1. monoclinic C$_2$As$_2$F$_{12}$N$_2$Te$_4$ (#14), at a pressure of 3 GPa: DFT-LDA average electron effective mass 1.10 m0
2. rhombohedral Hg$_3$ZnSTe$_3$ (#160): r2SCAN meta-GGA (remark: doubtful: the gap is so narrow that the bands may be inverted) average electron effective mass 0.04 m0
3. Cd2ZnGe2O7 (P-421m): DFT (PBEsol) average electron effective mass 0.23 m0
4. monoclinic C$_7$H$_5$P (#7), -0.5% [010] uniaxial strain: rVV10 average electron effective mass 2.19 m0
5. triclinic PtSe$_5$SF$_2$ (#1): rev-vdW-DF2 average electron effective mass 0.81 m0
6. tetragonal Al$_3$B$_2$As$_5$ (#119): r2SCAN meta-GGA average electron effective mass 0.34 m0
7. hexagonal zinc telluride (ZnTe) (#181), -3.6% equibiaxial strain in (11-20): WC average electron effective mass 0.06 m0 [measured: unstrained ZnTe (F-43m): electron mass = 0.13 m_e]
8. Pd2GeO6 (C2/m): rev-vdW-DF2 average electron effective mass 0.98 m0